Calculated properties

Within DFT (r2SCAN), ordered GaP0.75As0.25 [Amm2, No. 38] (at a pressure of 6 GPa) is found to have a lowest optical phonon frequency at Γ (imaginary shown as negative) of 66.45 cm-1.
Within DFT (PBE), In2SbAs [P-4m2] (+3% uniaxial strain along [001]) is found to have an E(ε) − E(0) of 3.707 meV/atom and a σ (uniaxial, tension positive) of 1.238 GPa.
Within HSE06@PBE, ordered HfGe0.5Si0.5O4 [I-4m2, No. 119] is found to have a calculated direct gap E_g,dir of 6.813 eV.
Within DFT-LDA, SnZnO2 [P4mm, No. 99] is found to have a calculated direct gap E_g,dir of 1.786 eV.
Within DFT (r2SCAN), MnS (manganese(II) sulfide) [R-3m, No. 166] (keeping the MnSe lattice) is found to have a calculated VBM–CBM gap of 2.1 eV.
Mn2MgF6 [P-3m1, No. 164] was studied in DFT (PBE) (remark: not the ground state), where its magnetic moment equals 1.1 μB/atom.
Y2Sc2GaN5 [C2/m, No. 12] was studied in DFT (r2SCAN), where its volume per atom equals 12 Å^3/atom.
MnHgS2 [P-4m2, No. 115] was studied in DFT (PBE) (remark: not the ground state; without LO-TO splitting), where its highest phonon wavenumber at q = 0 (without LO–TO splitting) equals 273 cm-1.
Within DFT (PBEsol), InAl2As3 [P3m1, No. 156] is found to have a bulk elastic modulus of 66 GPa.
Within DFT (PBEsol), rutile germania [P42/mnm, No. 136] (+2.4% equibiaxial strain in (001)) is found to have a volume per atom of 10 Å^3/atom. Experimentally, unstrained GeO2 (P42/mnm) has a volume of 9.20 Å³/atom (diffraction).
Within DFT (PBEsol), wurtzite aluminum antimonide [P63mc, No. 186] is found to have a crystallographic density D_x of 4.212 g/cc, a mean nearest-neighbour distance of 2.668 angstrom, a lattice parameter a of 4.350 angstrom, a lattice parameter c of 7.158 angstrom and a smallest separation between any aluminum atom and another atom of 2.668 angstrom. Experiment gives AlSb (F-43m) a density of 4.26 g/cm³ (300 K).
Within PBE+U, Rb3Co2F7 [Fmm2, No. 42] is found to have a magnetic moment of 0.5 μB/atom.